1. YNbS₄ in #13: r2SCAN volume 21.8 Å³ per atom
2. RuIr₃ in #139: r2SCAN volume 14.0 Å³ per atom
3. HfAg₂ in #129, at 7.5 GPa: HSE06 volume 18.1 Å³ per atom
4. wurtzite-derived Mg₂SbN₃ in #36, uniaxial [001] strain of -1.6%: r2SCAN volume 13.4 Å³ per atom
5. zinc-blende GaN in F-43m, -1.6% biaxial strain in the (001) plane: WC volume 11.7 Å³ per atom [lab value: unstrained GaN (P63mc): volume = 11.52 Å³/atom (diffraction)]
6. cubic antiperovskite Ca3GeO in Pm-3m: SevenNet-l3i5 (machine-learned potential) volume 21.3 Å³ per atom [lab value: volume = 21.14 Å³/atom (diffraction)]
7. MgCd₃Zn₃S₇ in #160: PBEsol volume 22.0 Å³ per atom
8. ScRhNiCu in #216: PET-OMat-S (machine-learned potential) volume 14.1 Å³ per atom
9. ordered Sc₂S₀.₅Se₀.₅Te₂ in #6: LDA volume 25.9 Å³ per atom
10. Al₃AsSb₂ in #156, (0001)-plane biaxial strain: -0.8%: LDA volume 26.0 Å³ per atom
11. Ru₃Al₅ in #25: PET-MAD-S 1.6 (machine-learned potential) volume 14.2 Å³ per atom
12. Sn₂Si₂CGe₃ in #38: HSE12 volume 21.3 Å³ per atom
13. ordered Cd₀.₈Zn₀.₂Te in #160: r2SCANh+SOC volume 33.7 Å³ per atom
14. LaAl₂Si₂ in #164, (0001)-plane biaxial strain: +2%: PBEsol+D3 volume 21.4 Å³ per atom
15. CrMo₂Co₆Zn₃ in #65: HSE06 volume 11.6 Å³ per atom
16. ScAgCuSn in #216: r2SCAN volume 17.9 Å³ per atom